Calculated properties

When the (11$\bar{2}$0) facet of Ti$_{4}$AuAsN$_{2}$ in P$\bar{6}$m2 (4.6 Å thick film) is calculated with r2SCAN, the E$_{surf}$ is 1.82 J m⁻².

We ran HSE06 on the (10-10) surface of CaCu2Si in R-3m (4.7 Å film) and found that its calculated band-gap energy is 0.00 eV.

When Pt8Au in Immm is calculated with EAM (force field), the K$_{0}$ is 265 GPa.

We ran r2SCAN+D3(BJ) on W at the Ti position in tetragonal BaTiO$_{3}$ in P4mm (site fraction 1/8) and found that its substitutional energy is 3.68 eV.

When Ag at the Cd position (site 2 of 2) in Cd$_{2}$ZnSe$_{3}$ in P3m1 (site fraction 1/8) is calculated with r2SCAN (remark: doubtful: the moment doesn't fit the electron count, so bands are partly filled on this k-mesh), the calculated max. energy gap near E$_{F}$ is 0.892 eV and the calculated gap between the highest occupied and lowest unoccupied levels is 0.000 eV. When undoped Cd2ZnSe3 (alloy, P63mc) is measured, the band gap is 1.99 eV (295 K, photoluminescence).

We ran HSE06 on the (010) surface of Pb6S2SeTe3 in C2/m (13.2 Å film) and found that its calculated band-gap energy is 1.52 eV.

When the (11-20) surface of HfAuAl in P63/mmc (6.7 Å film) is calculated with SCAN+rVV10 (remark: doubtful: it includes the strain energy of another functional's geometry), the E$_{surf}$ is 2.15 J m⁻².

We ran HISS on the (100) surface of LaNbPO in P4/nmm (8.0 Å film) and found that its calculated band-gap energy is 0.00 eV.

When neutral Li in an interstitial position in PtPbAsO$_{6}$ in P312 (27 atoms per supercell) is calculated with r2SCAN+rVV10, the DOS near E$_{F}$ (about ±0.4 eV) is 0.253 states/eV per atom.

When Hf2Sn in I4/mmm is calculated with PET-OMAD-S (machine-learned potential), the c$_{11}$ is 126.0 GPa, the c$_{12}$ is 140.2 GPa, the c$_{13}$ is 78.05 GPa, the c$_{33}$ is 176.5 GPa and the c$_{44}$ is 88.39 GPa.

When BaPdNiGa in R3m is calculated with MACE-MPA-0 (machine-learned potential), the c$_{44}$ is 11.51 GPa, the ν$_{VRH}$ is 0.326, the polycrystalline longitudinal elastic wave velocity v$_{l}$ is 3.377 km/s, the transverse elastic wave velocity in the polycrystal is 1.716 km/s and the Debye temperature Θ$_{D}$ from the average sound velocity is 200.9 K.

When Pd$_{7}$Ag$_{2}$ in P$\bar{3}$1m is calculated with EAM (force field), the atomic volume is 15.1 Å^3/atom.

When WMo$_{2}$VTe$_{8}$ in Pmm2 is calculated with r2SCAN+rVV10, the a-axis lattice constant is 3.549 Å, the b is 14.07 Å and the c lattice constant is 6.182 Å.

When a neutral Ta-on-Hf antisite defect (site 1 of 2) in Hf$_{2}$Ta$_{3}$Mo$_{3}$C$_{8}$ in P1 (32 atoms per supercell) is calculated with r2SCAN (remark: doubtful: the cells may differ in a second way, such as a distortion that only some of them made, so their differences needn't come from the stated change), the DOS near E$_{F}$ (about ±0.4 eV) is 0.266 states/eV per atom.

When Bi substituting for Cu in CuCr2Se4 in I41/amd (1 in 4) is calculated with PBEsol, the DOS near E$_{F}$ (about ±0.4 eV) is 0.306 states/eV per atom, the spin polarization near the Fermi level is 75.21 %, the total spin magnetic moment of the cell is 22.01 μB and the maximum atom-resolved spin moment is 2.858 μB.

When Al$_{5}$P$_{2}$As$_{2}$Sb in Cm is calculated with PBEsol, the K$_{0}$ is 73 GPa.

When the (110) facet of V$_{3}$W in Fm$\bar{3}$m (4.3 Å thick film) is calculated with r2SCAN, the E$_{surf}$ is 2.93 J m⁻².

When Cl at the O position (site 1 of 8) in Ti$_{2}$TaNbO$_{8}$ in Cm (site fraction 1/32) is calculated with PBEsol, the DOS near E$_{F}$ (about ±0.4 eV) is 0.438 states/eV per atom.

When Al$_{5}$AsSe$_{4}$ in Immm is calculated with PBEsol, the DOS near E$_{F}$ (about ±0.4 eV) is 0.331 states/eV per atom, the isotropic shear modulus μ (Hill approximation) is 35.16 GPa, the E$_{Hill}$ is 91.34 GPa, the ν$_{VRH}$ is 0.299, the polycrystalline longitudinal elastic wave velocity v$_{l}$ is 5.197 km/s and the transverse elastic wave velocity in the polycrystal is 2.783 km/s.

When a neutral Si-on-Ti antisite defect in TiSi$_{4}$C$_{5}$ in Imm2 (50 atoms per supercell) is calculated with HSE06, the average nearest-neighbor outward relaxation at the defect site is -0.105 Å and the maximum atomic displacement in the host lattice is 0.122 Å.

When TiCo$_{4}$Al$_{5}$ in P4/mmm is calculated with r2SCAN, the DOS near E$_{F}$ (about ±0.4 eV) is 0.471 states/eV per atom.

When C substituting for Si in Si in Ia-3 (1 in 64) is calculated with PET-OMAD-S (machine-learned potential), the substitutional energy is 0.99 eV.

When a neutral Au-on-Sc antisite in MgScAu2Si2 in P-6m2 (24-atom cell) is calculated with LDA, the DOS near E$_{F}$ (about ±0.4 eV) is 0.301 states/eV per atom.

When FeIr$_{3}$ in P4/mmm is calculated with PBEsol+DMFT, the largest long-lived d-shell local moment in the paramagnetic state is 0.887 μB and the largest instantaneous d-shell magnetic moment is 2.059 μB.

We ran r2SCAN+SOC on HfNb$_{2}$CN$_{2}$ in I4mm (remark: doubtful: it includes the strain energy of another functional's geometry) and found that its ΔE$_{f}$ is -1.27 eV per atom.

We ran PET-OMat-S (machine-learned potential) on Mo$_{7}$WCr in Fmm2 and found that its isotropic shear modulus μ (Hill approximation) is 112.0 GPa, its E$_{Hill}$ is 292.2 GPa, its highest Γ-point phonon frequency of the simulation cell is 265.0 cm-1, its formation energy referenced to the I4/mmm phases of Mo$_{8}$Cr and W$_{8}$Cr is -2.963 meV/atom, its ν$_{VRH}$ is 0.305 and its polycrystalline longitudinal elastic wave velocity v$_{l}$ is 6.055 km/s.

We ran r2SCAN+rVV10 on Ba$_{2}$FeBiO$_{6}$ in Fm$\bar{3}$m (remark: not the ground state) and found that its magnetic moment is 0.30 μB/atom.

We ran PBEsol on Cl at the S position (site 1 of 3) in Ba$_{2}$TeS$_{4}$ in P2$_{1}$/m (site fraction 1/16) and found that its total spin magnetic moment of the cell is 0.929 μB and its maximum atom-resolved spin moment is 0.056 μB.

When Ni at the Al position (site 3 of 4) in CaY$_{3}$Al$_{8}$ in R3m (site fraction 1/32) is calculated with LDA, the DOS near E$_{F}$ (about ±0.4 eV) is 0.577 states/eV per atom.

We ran r2SCAN on Sn at the Bi position in a sheet of NiBi$_{2}$F$_{8}$ (site fraction 1/6) (remark: not the ground state) and found that its a-axis lattice constant is 3.467 Å, its b is 19.21 Å, its z$_{max}$ − z$_{min}$ of the atomic positions is 2.820 Å, its average distance from the dopant site to its 8 nearest neighbors is 2.299 Å and its relative variation of the area per atom is -1.146 %.

When a neutral Co-on-vanadium antisite defect in ZrVCo$_{4}$ in F$\bar{4}$3m (24 atoms per supercell) is calculated with HSE12s (remark: doubtful: the cells may be in different spin or electronic states, so their differences needn't come from the stated change), the DOS near E$_{F}$ (about ±0.4 eV) is 0.426 states/eV per atom, the spin polarization near the Fermi level is 22.87 %, the total spin magnetic moment of the cell is 35.84 μB and the maximum atom-resolved spin moment is 2.174 μB.

We ran rMS-RPBEl on Nb$_{3}$S$_{4}$ in P6$_{3}$/m and found that its DOS near E$_{F}$ (about ±0.4 eV) is 0.432 states/eV per atom.